## Hf₂SrCaO₆ (P4/mmm), pressurized to 3 GPa
GGA-PBE results
a-axis lattice constant: 4.096 Å
c-axis length: 8.191 Å
density: 7.017 g cm⁻³
mean distance to the closest neighbouring atom: 2.212 Å

## boron nitride (P6₃/mmc), NiAs-type starting geometry
vdW-DF-C09 results
E_f: 0.04 eV per atom
experiment: BN (hexagonal, P63/mmc): formation enthalpy -60.2 kcal/mol, or -1.31 eV/atom (298 K, fluorine combustion calorimetry)

## AgCuB₂H₈ (P3m1)
PW91 results
calculated Eg (direct): 2.627 eV

## PtMn₃F₈ (P4̄2m)
GGA-PBE results
largest atomic spin magnetic moment: 4.509 Bohr magnetons

## Ga₂In₂SSe₃ (P3m1), biaxially strained by -3% in the (0001) plane
MACE-MPA-0+D3(BJ) (machine-learned potential) results
average volume per atom: 25.6 Å^3/atom

## AgCuAl2 (P3m1)
SevenNet-0 (machine-learned potential) results
lowest optical phonon frequency at Γ (imaginary shown as negative): 65.88 cm^-1

## Ga5AlP4As2 (Cm), -4.5% biaxial strain in the (100) plane
GGA-PBEsol results
a-axis lattice constant: 17.59 Å
length of lattice vector b: 3.724 Å
c-axis length: 7.452 Å
density: 4.519 g cm⁻³
mean distance to the closest neighbouring atom: 2.334 Å
smallest first-neighbour distance of arsenic: 2.391 Å

## Sn₃ZrS₈ (R3̄m)
GGA-PBEsol results
bulk modulus B0: 40 GPa

## Mg₅S₄Se (R3m)
GGA-PBEsol results
average volume per atom: 23.2 Å^3/atom

## ReMo₃S₆Se₂ (P3m1)
TPSS results
D(E) averaged from about 0.4 eV below to about 0.4 eV above EF: 0.247 states/eV per atom

## Pb2HfRuO6 (P4/mmm), at 3 GPa
HSE results
remark: doubtful: the cells may be in different spin or electronic states, so their differences needn't come from the stated change
net magnetic moment μ: 0.21 μB per atom

## Ti4ZrN5 (R-3m), at 6 GPa
GGA-PBEsol results
D(E) averaged from about 0.2 eV below to about 0.2 eV above EF: 0.395 states/eV per atom

## antimony (Pm3̄m), pressurized to 0.5 GPa
GGA-PBE results
bulk modulus B0: 59 GPa
experiment: Sb (R-3m) at ambient pressure: bulk modulus 39.8 GPa

## ZrHfPb₂O₆ (P4/mmm)
GGA-PBE results
average volume per atom: 14.5 Å^3/atom

## AlBiGa₂O₆ (Cm)
SevenNet-0 (machine-learned potential) results
lowest optical phonon frequency at Γ (imaginary shown as negative): 57.86 cm^-1

## NaCl-type cadmium selenide, uniaxial strain ∥ [111]: +1.2%
GGA-PBEsol results
lowest optical phonon frequency at Γ (imaginary shown as negative): 100.9 cm^-1

## HfBaGe₂Cl (Cc), uniaxial strain ∥ [100]: +1.2%
GGA-PBE results
D(E) averaged from about 0.2 eV below to about 0.2 eV above EF: 0.375 states/eV per atom
E(ε) − E(0): 0.484 meV per atom
uniaxial stress (tension positive): 0.547 GPa

## BAs (P63/mmc)
rev-vdW-DF2 results
average volume per atom: 18.2 Å^3/atom
experiment: BAs (F-43m): volume 13.63 Å³/atom (diffraction)

## TaPb₂ScO₆ (Amm2), +3.6% biaxial strain in (010), no Poisson relaxation
SevenNet-l3i5 (machine-learned potential) results
lowest optical phonon frequency at Γ (imaginary shown as negative): 41.55 cm^-1

## GeSc₂Te₄, two-dimensional structure, uniaxial ε = +2.4% along the shortest lattice translation
SCAN results
valence band maximum below the vacuum level: 5.54 eV

## NiO2 (Cmcm)
r²SCAN+rVV10 results
E_f: -0.67 eV per atom

## RuTiBa₂O₆ (P4/mmm), biaxially strained by -1.5% in the (001) plane
GGA-PBE results
remark: doubtful
largest atomic spin magnetic moment: 0.033 Bohr magnetons

## VTaO₅ (P2/m)
GGA-PBEsol results
remark: doubtful: it relaxed to a cell whose proportions differ from the given one's by over 8%
E_f: -2.53 eV per atom

## rutile HfO2 (P42/mnm), +1.6% biaxial strain in the (001) plane
GGA-PBEsol results
a-axis lattice constant: 4.888 Å
c-axis length: 3.167 Å
density: 9.238 g cm⁻³
mean distance to the closest neighbouring atom: 2.081 Å
smallest first-neighbour distance of oxygen: 2.081 Å
distance from O to its farthest first-shell neighbor: 2.106 Å
experiment: unstrained HfO2 (tetragonal, P42/nmc): density 10.1 g/cm³

## fluorite calcium fluoride, -3% biaxial strain in (001), no Poisson relaxation
PET-OMat-S (machine-learned potential) results
E(ε) − E(0): 16.35 meV per atom
mean in-plane normal stress in the tension-positive convention: -6.655 GPa

## HfZrO4 (P-4m2), +2.4% uniaxial strain along [001]
GGA-PBEsol results
static dielectric constant: 72.8
experiment: Hf0.5Zr0.5O2 (alloy, Pca21): static permittivity 36 (10 nm film, 1 kHz, zero bias, oxygen-rich (10 s ozone dose), ferroelectric, small-signal capacitance)

## ScBN2 (Cm)
rev-vdW-DF2 results
average distance from the Sc site to its first coordination shell: 2.105 Å

## molybdenum mononitride (I4/mmm)
PET-OMAD-S (machine-learned potential) results
remark: doubtful: it includes the strain energy of another functional's geometry
relative energy vs. the P63mc polymorph: 280.8 meV per atom

## CdZn2STe2 (Cm)
GGA-PBEsol results
remark: without LO-TO splitting
ω_max(Γ): 295 cm^-1

## PbSrHf2O6 (P-6m2)
GGA-PBEsol results
average volume per atom: 15.1 Å^3/atom

## Ge₂BiGaS₅ (P3m1)
revTPSS results
remark: doubtful: it includes the strain energy of another functional's geometry
E_f: -0.31 eV per atom

## K3BaSe2Br (P4/mmm)
optB88-vdW results
calculated bandgap energy: 0.73 eV